DFT results

* TiPdNiAl (P-6m2), +1% biaxial strain in the (10-10) plane: PET-OMat-S (machine-learned potential) volume 14.9 Å³ per atom
* orthorhombic calcium zirconium trioxide, at 8 GPa: rigid-ion Morse (force field) volume 12.4 Å³ per atom [experimental value: CaZrO3 (Pnma) at ambient pressure: volume = 12.87 Å³/atom (diffraction)]
* orthorhombic Ga1 Mn4 V3 (Pmmm, #47): r2SCAN meta-GGA (remark: doubtful) volume 13.6 Å³ per atom
* W2Fe6SiGe3 (I4mm): r2SCAN meta-GGA volume 11.7 Å³ per atom
* Cu3Bi (Pmmn): r2SCAN meta-GGA volume 16.1 Å³ per atom
* tetragonal Pt4 Si3 Sr2 Ta1 (P$\bar{4}$m2, #115): r2SCAN meta-GGA volume 19.0 Å³ per atom
* NaScTe2 (P63/mmc): DFT-LDA volume 27.5 Å³ per atom
* Ba2IrNiCd4 (Amm2): DFT (PBEsol) volume 24.3 Å³ per atom
* hexagonal Mo1 Re1 Te4 (P$\bar{6}$m2, #187): rev-vdW-DF2 volume 25.5 Å³ per atom
* Mn4Ni5 (I4/mmm): DFT (PBEsol) (remark: not the ground state) volume 11.2 Å³ per atom
* monoclinic Ag2 Hf1 Rb2 Te4 (C2/m, #12), biaxially strained by +1% in the (001) plane: SOGGA volume 30.4 Å³ per atom
* hexagonal Au5 La1 (P6/mmm, #191): HSE06 hybrid DFT volume 21.2 Å³ per atom
* orthorhombic Cu1 P1 Te3 (Cmc2$_{1}$, #36): DFT (PBEsol) volume 25.7 Å³ per atom
* orthorhombic Hf2 K1 La1 O6 (Amm2, #38), space group Cm before optimization: r2SCAN meta-GGA volume 13.7 Å³ per atom
* trigonal Cr2 N4 Nb1 W1 (P3m1, #156), biaxially strained by -0.8% in the (0001) plane: r2SCAN meta-GGA volume 11.1 Å³ per atom
* In3Ga3NP4As (P1): r2SCAN meta-GGA volume 21.4 Å³ per atom
* Cs2RbRhO6 (Fm-3m): DFT (PBEsol) volume 18.6 Å³ per atom
* cubic Mo3 Sb1 (Pm$\bar{3}$n, #223), biaxially strained by +2% in the (001) plane: PET-MAD-S 1.6 (machine-learned potential) volume 17.0 Å³ per atom
* rhombohedral Co3 Hf2 Mn1 (R$\bar{3}$m, #166), biaxially strained by -1% in the (0001) plane: DFT (PBEsol) volume 13.0 Å³ per atom
* hexagonal Ag1 Al3 Cu1 Hg1 Y3 (P$\bar{6}$, #174): DFT (PBEsol) volume 20.3 Å³ per atom
* Ta4RuCo4Ni (P4/mmm): DFT (PBEsol) volume 13.5 Å³ per atom
* tetragonal Pd1 Pt1 Rh1 W1 (P4mm, #99): r2SCAN meta-GGA volume 14.9 Å³ per atom
* orthorhombic Ir2 Sc2 Zn1 (Immm, #71): DFT (PBEsol) volume 17.2 Å³ per atom
* Zr3MoC4 (I4/mmm): r2SCAN meta-GGA volume 12.3 Å³ per atom